First-principles data

Task: estimate the DFT-LDA result for Al3B3N5Sb in Amm2.
Answer: atomic volume 12.1 A^3/atom

Q: What does RPBE give for Zn3O4 in Fd-3m (+1.2% biaxial strain parallel to (111))?
A: The atomic volume is 11.7 A^3/atom.

Q: What does MACE-MPA-0 (machine-learned potential) give for HfNb2SnO8 in P-4m2?
A: The atomic volume is 11.8 A^3/atom.

Q: What does MACE-MPA-0 (machine-learned potential) give for La2CoCuSb4 in P-4m2 (+0.75% biaxial strain parallel to (001))?
A: The atomic volume is 25.2 A^3/atom.

Q: What does DFT (PBEsol) give for Na2PF in P3 (+0.75% uniaxial strain along [0001])?
A: The atomic volume is 18.7 A^3/atom.

Q: What does DFT (PBEsol) give for alumotantite (AlTaO4) (+0.5% biaxial strain parallel to (010))?
A: The atomic volume is 10.1 A^3/atom.
Experiment gives unstrained AlTaO4 (Pbcn) a volume of 10.06 Å³/atom (diffraction).

Q: What does DFT (PBE) give for Hg2SSe in P3m1?
A: The atomic volume is 28.8 A^3/atom.

Task: estimate the Buckingham (force field) result for TiO2(B) in C2/m (-3% biaxial strain in the (001) plane).
Answer: atomic volume 11.4 A^3/atom
Measurements on unstrained TiO2 (P42/mnm) find a volume of 10.41 Å³/atom (diffraction).

Task: estimate the EAM (force field) result for NiFe in R-3m.
Answer: atomic volume 11.2 A^3/atom
As measured, NiFe (P4/mmm) has a volume of 11.49 Å³/atom (diffraction).

Q: What does DFT (PBE) give for TlAg3Se2 in C2/m (-1.6% biaxial strain parallel to (001))?
A: The atomic volume is 24.5 A^3/atom.

Q: What does DFT (PBE) give for PdPb2 in I4/mcm (-0.5% biaxial strain in the (001) plane)?
A: The atomic volume is 24.6 A^3/atom.
Measurements on unstrained PdPb2 (I4/mcm) find a volume of 22.95 Å³/atom (diffraction).

Q: What does PET-MAD-S 1.6+D3(BJ) (machine-learned potential) give for Ge2CO2 in I-4m2 (-2.4% biaxial strain parallel to (001))?
A: The atomic volume is 11.6 A^3/atom.

Q: What does DFT (PBEsol) give for YSc2AlN4 in I-4m2 (+0.75% biaxial strain in the (001) plane)?
A: The atomic volume is 11.6 A^3/atom.

Q: What does PBE+D3(BJ) give for PbSiSb2 in R3m?
A: The atomic volume is 34.4 A^3/atom.

Q: What does PBE+D3(BJ) give for Pt2S2SeTe in P3m1?
A: The atomic volume is 20.0 A^3/atom.

Task: estimate the GFN1-xTB (tight binding) result for fcc Ti.
Answer: atomic volume 18.4 A^3/atom
Experiment gives Ti (P63/mmc) a volume of 17.64 Å³/atom (diffraction).

Q: What does DFT (PBE) give for Ta3S2 in Aem2?
A: The atomic volume is 18.5 A^3/atom.
As measured, it has a volume of 18.05 Å³/atom (diffraction).

Q: What does rev-vdW-DF2 give for WHfS3Te in P3m1?
A: The atomic volume is 21.1 A^3/atom.

Q: What does r2SCAN meta-GGA give for Cd4Te3Se in P-43m?
A: The atomic volume is 33.6 A^3/atom.

Task: estimate the DFT (PBEsol) result for ThRu3Si2 in P6/mmm (+2% biaxial strain parallel to (11-20)).
Answer: atomic volume 16.5 A^3/atom

Task: estimate the BKS (force field) result for low quartz (SiO2) (-1.2% uniaxial strain parallel to [0001]).
Answer: atomic volume 12.6 A^3/atom
As measured, unstrained SiO2 (P3221) has a volume of 12.55 Å³/atom (diffraction).

Task: estimate the DFT (PBEsol) result for InAlN2 in P3m1.
Answer: atomic volume 12.9 A^3/atom

Q: What does AM05+U give for Sr2SnTiO6 in P4/mmm?
A: The atomic volume is 12.8 A^3/atom.

Q: What does MACE-MPA-0 (machine-learned potential) give for BTaO4 in I41/amd?
A: The atomic volume is 9.0 A^3/atom.
When it is measured, the volume is 8.82 Å³/atom (diffraction).